Simulation summary

HSE06+D3 gives zircon-type yttrium orthovanadate a computed band gap E_g of 4.61 eV. When it is measured, the band gap is 3.8 eV.

r2SCAN gives layered cesium antimony iodide a computed band gap E_g of 1.66 eV. As measured, it has a band gap of 2.04 eV (2D layered, approximate).

vdW-DF-cx gives rocksalt vanadium mononitride a computed band gap E_g of 0.00 eV. As measured, it has a band gap of 0 eV (NaCl type, a metal, no gap).

evGW0 gives zinc-blende InP [F-43m] (on the r2SCAN+rVV10 structure) a computed band gap E_g of 1.51 eV. In experiments on it, the band gap is 1.42 eV (zincblende).

HSE06 predicts that BaAl₄Se₇ [Pc, No. 7] has a computed band gap E_g of 3.47 eV.

r2SCANh predicts that La₄FeSb₂S₁₀ [Pbcm, No. 57] has a computed band gap E_g of 1.61 eV. In experiments on La4FeSb2S10 (phase not stated), the optical gap is 1.0 eV.

HSE06 predicts that calcite-type gallium borate [R-3c, No. 167] has a computed band gap E_g of 6.20 eV.

B3LYP predicts that CoPS3 [C2/m] (remark: it relaxed far from the starting structure) has a computed band gap E_g of 2.95 eV.

B3LYP gives Y₃Ga₅O₁₂ garnet (geometry optimized with r2SCAN) a computed band gap E_g of 5.70 eV. As measured, it has a band gap of 6.6 eV (garnet, 298 K).

PBE0 predicts that Tb₄GaSbS₉ [Aea2, No. 41] (geometry optimized with r2SCAN) (remark: 4f levels left out) has a computed band gap E_g of 3.81 eV. In the lab, it shows a band gap of 2.44 eV (orthorhombic).

rVV10 predicts that B1 ferrous oxide has a computed band gap E_g of 0.00 eV.

B3LYP predicts that K₃GdF₆ [P2₁/c, No. 14] has a computed band gap E_g of 8.32 eV.